{"formula": "Ag4SeF2", "sg": "I4/mmm, #139", "xc": "r2SCAN+D3(BJ)", "atomic volume [Å³ per atom]": 20.3}
{"formula": "Sc2Co3Sn2", "sg": "R3m, #160", "xc": "PET-OMat-S (machine-learned potential)", "atomic volume [Å³ per atom]": 16.7}
{"formula": "Ag2Zn3Ga3", "sg": "R32, #155", "xc": "PET-OMat-S (machine-learned potential)", "atomic volume [Å³ per atom]": 16.9}
{"formula": "In3Al4P4As3", "sg": "R3m", "xc": "DFT-HSE06", "atomic volume [Å³ per atom]": 23.6}
{"formula": "MgIn2SeSTe2", "sg": "P1, #1", "case": "P1 ordering, 50% unlike pairs", "xc": "DFT-PBEsol", "atomic volume [Å³ per atom]": 30.5}
{"formula": "BeSnPBi", "sg": "Cc, #9", "xc": "vdW-DF2", "atomic volume [Å³ per atom]": 27.2}
{"formula": "Zr12Cu3Ni", "sg": "I4/mmm, #139", "xc": "HSE12s", "atomic volume [Å³ per atom]": 20.3}
{"formula": "FeCu", "sg": "P4/mmm", "xc": "MACE-MPA-0 (machine-learned potential)", "atomic volume [Å³ per atom]": 12.0}
{"formula": "Pb2STe", "sg": "P2/m", "xc": "PET-OMat-S (machine-learned potential)", "atomic volume [Å³ per atom]": 31.5}
{"formula": "Cu4AlGa2BS8", "sg": "C2, #5", "case": "under biaxial strain of -1% in the (001) plane", "xc": "DFT-HSE06", "atomic volume [Å³ per atom]": 17.4}
{"formula": "MgGeTeO6", "sg": "P312, #149", "xc": "SevenNet-l3i5 (machine-learned potential)", "atomic volume [Å³ per atom]": 11.3}
{"formula": "C6H14O5", "sg": "C2, #5", "case": "at a pressure of 1.5 GPa", "experiment": "C6H14O5 (C2) at ambient pressure: volume = 7.92 Å³/atom (296 K, diffraction)", "xc": "PET-OMat-S+D3(BJ) (machine-learned potential)", "atomic volume [Å³ per atom]": 7.0}
{"formula": "Pd2Si", "sg": "P-62m, #189", "case": "under biaxial strain of -2% in the (10-10) plane", "experiment": "unstrained Pd2Si (P-62m): volume = 13.94 Å³/atom (diffraction)", "xc": "PET-OMAD-S (machine-learned potential)", "atomic volume [Å³ per atom]": 13.7}
{"formula": "C4H8N10O8", "sg": "P-1, #2", "case": "under biaxial strain of -1.6% in the (010) plane", "experiment": "unstrained C4H8N10O8 (P-1): volume = 9.79 Å³/atom (296 K, diffraction)", "xc": "r2SCAN+D3(BJ)", "atomic volume [Å³ per atom]": 9.3}
{"formula": "InB3AsSb3", "sg": "Pmm2, #25", "xc": "DFT-r2SCAN", "atomic volume [Å³ per atom]": 21.9}
{"formula": "Hf2ZrSnSe8", "sg": "C2/m", "xc": "r2SCAN+rVV10", "atomic volume [Å³ per atom]": 26.3}